| Compound | Space group | Case | expt. | Method | V/N [Å^3/atom] |
|---|---|---|---|---|---|
| Nb5Pd | P4/mmm, #123 | - | - | DFT-r2SCAN | 17.5 |
| MoTi3NiSi7 | Pmm2 | - | - | optPBE-vdW | 15.6 |
| Sr3PbS4 | P4/mmm, #123 | - | - | mBEEF | 27.8 |
| VC | P63/mmc | started as wurtzite | VC (Fm-3m): volume 9.14 Å³/atom (diffraction) | PET-MAD-S 1.6 (machine-learned potential) | 10.5 |
| GeZrO3 | P4mm | - | - | LAK | 14.6 |
| In2O3 | P63mc | at 12 GPa | In2O3 (R-3c) at ambient pressure: volume 12.61 Å³/atom (diffraction) | DFT-PBEsol | 11.8 |
| V2WMoS8 | Imm2 | - | - | r2SCAN+D3(BJ) | 17.7 |
| InGa3Sb3As | R3m | -3% uniaxial strain along [11-20] | - | DFT-r2SCAN | 28.3 |
| ZrRuSi | P-62m, #189 | - | volume 15.78 Å³/atom (diffraction) | DFT-PBEsol | 15.6 |
| FeRuO4 | Imm2, #44 | - | - | CHGNet 0.3.0 (machine-learned potential) | 10.8 |
| TaNbPd | P4/nmm, #129 | (001) in-plane biaxial strain of -3% | - | DFT-r2SCAN | 16.5 |
| D019 Ti3Al | - | (11-20) in-plane biaxial strain of -1% | unstrained Ti3Al (P63/mmc): volume 16.72 Å³/atom (300 K, diffraction) | DFT-HSE06 | 16.3 |
| IrNiSi | P4/nmm, #129 | at 3 gigapascals | - | DFT-PBEsol | 12.1 |
| Hf5Au3 | P4/mmm, #123 | - | - | PET-OMat-S (machine-learned potential) | 20.3 |
| Ca2MgNi4Sn3 | P-4m2, #115 | - | - | SevenNet-0 (machine-learned potential) | 19.7 |
| Ti2V2C3N | R-3m, #166 | - | - | r2SCAN+rVV10 | 9.3 |